Li6SiMoO8 (Pm), (001) plane strained biaxially by +3%; PET-OMAD-S (machine-learned potential); volume: 10.9 Å³/atom
Ge3Si (P3m1); PBE0; calculated band gap: 1.24 eV
ReCoB (Pnma); PBE; lattice constant a: 5.608 Å; lattice constant b: 3.295 Å; lattice constant c: 6.486 Å; vs experimental value: a = 5.648, b = 3.221, c = 6.554 Å (diffraction, on the paper's own axes)
Mn-Zn-Cu-In compound Mn2ZnCuIn8 (P422); MACE-MPA-0 (machine-learned potential); elastic constant C44: 20.37 GPa; Poisson's ratio (Hill average): 0.325; longitudinal speed of sound in a polycrystal: 3.243 km/s; transverse speed of sound in a polycrystal: 1.650 km/s; elastic Debye temperature: 199.4 K
SnPSe3 (C2/m); WC (remark: doubtful: it includes the strain energy of another functional's geometry); energy of formation: -0.22 eV/atom
CuInSSe (Pmm2); r2SCAN; volume: 22.9 Å³/atom
NbSeTe (P3m1), +2.25% biaxial strain in the (0001) plane, other dimensions held; optB86b-vdW (remark: doubtful); density of states within about 0.4 eV of the Fermi level: 0.764 states/eV per atom
MgCdCu4Si2Se8 (Pm), (001) plane strained biaxially by -1%; PBE; hole mass (harmonic mean over directions): 0.367 m_e
β-trisilicon tetranitride, (11-20) plane strained biaxially by +1.6%; r2SCAN+D4 (remark: without LO-TO splitting); top optical phonon: 1050 cm-1; vs experimental value: unstrained Si3N4 (P63/m): highest zone-centre phonon 1047 cm⁻¹ (Raman)
TiS2 (titanium(IV) sulfide), freestanding sheet, same cell size and shape as HfS2; PBE; ionization energy: 6.32 eV
fcc palladium; LDA; bulk modulus: 233 GPa; vs experimental value: bulk modulus 180.8 GPa (298 K, isothermal)
Ga3AsSb2 (Imm2), under +1.8% shear between [010] and [001]; PBEsol; energy relative to the unstrained cell: 1.146 meV/atom; shear stress: 0.762 GPa
Ir4AlGa3 (Im-3m); PBEsol; energy of formation: -0.53 eV/atom
MoZrCN (P4/mmm); PET-OMAD-S (machine-learned potential); bulk modulus: 254 GPa
rutile vanadium(IV) oxide (P42/mnm); MACE-MPA-0 (machine-learned potential); volume: 10.3 Å³/atom; vs experimental value: volume 9.77 Å³/atom (diffraction)
Ag-Cu-Sn compound Ag11CuSn4 (Fmm2), (010) plane strained biaxially by -3%; r2SCAN; volume: 18.1 Å³/atom
MgTa11Si8 (magnesium tantalum silicide) (P4/m); r2SCAN; calculated band gap: 0.00 eV
NaCl-type tin(II) selenide, (001) plane strained biaxially by -0.8%; PBEsol; energy relative to the unstrained cell: 1.932 meV/atom; mean in-plane stress, positive in tension: -1.324 GPa
Sn2BiTaO6 (tin bismuth tantalum oxide) (Pmm2); HSE06@PBE; calculated smallest direct gap: 2.626 eV
layered α-lithium metaaluminate, (0001) plane strained biaxially by +1.5%; HSE06@PBE; calculated smallest direct gap: 8.011 eV
MnFeAs (manganese iron arsenide) (P-62m), (10-10) plane strained biaxially by +3%, remaining dimensions unchanged; PET-OMat-S (machine-learned potential); energy relative to the unstrained cell: 22.94 meV/atom; mean in-plane stress, positive in tension: 8.614 GPa
Fe (Fm-3m); PBE (remark: doubtful); bulk modulus: 284 GPa; vs experimental value: Fe (Im-3m): bulk modulus 169.8 GPa (293 K, soft iron)
ReSeO6 (P6/mmm); PBEsol; energy of formation: -0.92 eV/atom
SnSi4C5 (P3m1), +1.5% uniaxial strain parallel to [11-20]; PBE+D3(BJ); hole mass (harmonic mean over directions): 0.621 m_e; energy relative to the unstrained cell: 3.119 meV/atom; uniaxial stress, positive in tension: 5.788 GPa
LuInO3 (C2/m); mBJ; calculated band gap: 4.40 eV
Cu2TlInSe4 (copper thallium indium selenide) (I-4), +1.2% uniaxial strain parallel to [001]; PBE; calculated band gap: 0.00 eV
GaAl5P3As3 (P3m1); GFN1-xTB (tight binding); shear modulus (Hill average): 33.38 GPa; Young's modulus (Hill average): 85.81 GPa; elastic constant C11: 116.0 GPa; elastic constant C12: 48.79 GPa; elastic constant C13: 33.53 GPa; elastic constant C33: 136.1 GPa
Ga3BP3Sb (Pmm2); r2SCAN; volume: 19.8 Å³/atom
Si5GeSb8 (Pm); PET-OMat-S (machine-learned potential) (remark: without LO-TO splitting); top optical phonon: 328 cm-1
GeSSe, freestanding sheet, biaxial strain ε_∥ = -1.6%; r2SCAN (remark: doubtful); ionization energy: 5.75 eV
PbSe (lead(II) selenide) (Fm-3m), same cell size and shape as PbS; r2SCAN; shear modulus (Hill average): 36.82 GPa; Young's modulus (Hill average): 96.15 GPa; elastic constant C11: 209.7 GPa; elastic constant C12: 18.93 GPa; elastic constant C44: 16.98 GPa; vs experimental value: unstrained PbSe (Fm-3m): shear modulus 26.2 GPa (isotropic average of measured elastic constants), C11 123.7 GPa (300 K), C12 19.3 GPa (300 K); unstrained PbSe (rock salt, Fm-3m): Young's modulus 65.2 GPa (ultrasonic sound velocity), C44 15.9 GPa (298 K)
Co (cobalt metal) (Fm-3m); r2SCAN; bulk modulus: 210 GPa; vs experimental value: bulk modulus 187 GPa (fcc)